Computed values

PET-OMat, harmonic, on a structure that the potential relaxed and DFT didn't gives rock-salt NaBr in Fm-3m (remark: without LO-TO splitting) an ω_max(Γ) of 121 cm^-1. In experiments on NaBr (Fm-3m), the highest zone-centre phonon is 135 cm⁻¹ (film, far-infrared transmission).
r2SCAN meta-GGA gives Cs2HfF6 in P-3m1, No. 164 (remark: without LO-TO splitting) an ω_max(Γ) of 581 cm^-1.
r2SCANh predicts that rock-salt InTe (remark: without LO-TO splitting) has an ω_max(Γ) of 81 cm^-1.
PET-OMat, harmonic, on a structure that the potential relaxed and DFT didn't predicts that zinc-blende GaSb (remark: without LO-TO splitting) has an ω_max(Γ) of 212 cm^-1. As measured, GaSb (F-43m) has a highest zone-centre phonon of 226 cm⁻¹ (by Raman scattering, on a bulk sample).
PET-OMAD, harmonic, on a structure that the potential relaxed and DFT didn't predicts that sulvanite Cu3VS4 in P-43m, No. 215 (remark: without LO-TO splitting) has an ω_max(Γ) of 440 cm^-1.
DFT-LDA predicts that rock-salt SrS (remark: without LO-TO splitting) has an ω_max(Γ) of 193 cm^-1. In the lab, it shows a zone-centre TO phonon of 185 cm⁻¹.
PBE+D3 predicts that antifluorite Mg2Si (remark: without LO-TO splitting) has an ω_max(Γ) of 294 cm^-1. Measurements on Mg2Si (Fm-3m) find a highest zone-centre phonon of 266.9 cm⁻¹ (300 K, infrared-active TO mode).
PBE0 gives TlCl in Pm-3m, No. 221 (remark: without LO-TO splitting) an ω_max(Γ) of 27 cm^-1. In the lab, it shows a zone-centre TO phonon of 64 cm⁻¹ (far-infrared spectroscopy).
vdW-DF-cx predicts that Bi2MnTe4 in R-3m (remark: without LO-TO splitting) has an ω_max(Γ) of 150 cm^-1.
LAK gives SrFe2As2 in I4/mmm, No. 139 (remark: without LO-TO splitting) an ω_max(Γ) of 245 cm^-1. As measured, SrFe2As2 (I4/mmm) has a highest zone-centre phonon of 264 cm⁻¹ (tetragonal ThCr2Si2 type, 300 K, polarized Raman scattering).
revTPSS predicts that huanzalaite (MgWO4) (remark: without LO-TO splitting) has an ω_max(Γ) of 903 cm^-1. As measured, it has a highest zone-centre phonon of 917 cm⁻¹ (Raman spectroscopy).
DFT (PBEsol) predicts that zircon-type YPO4 (remark: without LO-TO splitting) has an ω_max(Γ) of 1036 cm^-1. When YPO4 (I41/amd) is measured, the highest zone-centre phonon is 1058 cm⁻¹ (Raman).
MS2 predicts that Li2ZrF6 in P-31m (remark: without LO-TO splitting) has an ω_max(Γ) of 578 cm^-1.
AM05 gives MgFe2O4 in Imma, No. 74 (remark: without LO-TO splitting) an ω_max(Γ) of 618 cm^-1.
HSE06 hybrid DFT predicts that B1 LiBr (remark: without LO-TO splitting) has an ω_max(Γ) of 143 cm^-1. When LiBr (Fm-3m) is measured, the highest zone-centre phonon is 171 cm⁻¹ (film, 295 K, far-infrared transmission minimum).
PBE+D3 gives WTe2 in Pmn21 (remark: without LO-TO splitting) an ω_max(Γ) of 234 cm^-1.
HSEsol gives chalcostibite CuSbS2 (remark: without LO-TO splitting) an ω_max(Γ) of 359 cm^-1. Experimentally, CuSbS2 (orthorhombic chalcostibite, Pnma) has a highest zone-centre phonon of 332 cm⁻¹ (film, Raman spectroscopy).
DFT (PBE) predicts that Be in P6_3/mmc, No. 194 (remark: without LO-TO splitting) has an ω_max(Γ) of 689 cm^-1.
HSE06+D3 gives cubic SrF2 in Fm-3m, No. 225 (remark: without LO-TO splitting) an ω_max(Γ) of 293 cm^-1. Experiment gives it a highest zone-centre phonon of 383 cm⁻¹ (fluorite, 300 K).
r2SCAN+rVV10 predicts that beta-K2SO4 (remark: without LO-TO splitting) has an ω_max(Γ) of 1169 cm^-1. In the lab, K2SO4 (Pnma) shows a highest zone-centre phonon of 1146 cm⁻¹ (powder, Raman).
SCAN predicts that V2GeC in P63/mmc (remark: without LO-TO splitting) has an ω_max(Γ) of 675 cm^-1.
SCAN gives spinel HgCr2S4 (remark: without LO-TO splitting) an ω_max(Γ) of 385 cm^-1.
r2SCAN meta-GGA predicts that zinc-blende AlAs (remark: without LO-TO splitting) has an ω_max(Γ) of 358 cm^-1. Experiment gives it a highest zone-centre phonon of 363 cm⁻¹ (zinc blende, Raman).
vdW-DF2 predicts that rock-salt RbF in Fm-3m, No. 225 (remark: without LO-TO splitting) has an ω_max(Γ) of 159 cm^-1. As measured, it has a highest zone-centre phonon of 156 cm⁻¹ (far-infrared reflection).